Simulation summary

compound & space group & method & result & experiment \\
\hline
Ti2AlC MAX phase & P6_3/mmc & revPBE & lattice constant a 3.081 Å; lattice constant c 13.820 Å & a = 3.062, c = 13.668 Å (X-ray diffraction refinement) \\
CsGdHgSe3 & Cmcm & r²SCAN+D3 & spin moment of Gd 6.99 μB & - \\
KFeO2 & Pbca & LAK & energy of formation -1.94 eV/atom & formation enthalpy -691 kJ/mol (298 K, thermochemical tables) \\
CaGeO3 perovskite & Pnma & LDA & bulk modulus 203 GPa & bulk modulus 194 GPa (orthorhombic perovskite, single crystal, high-pressure single-crystal X-ray diffraction) \\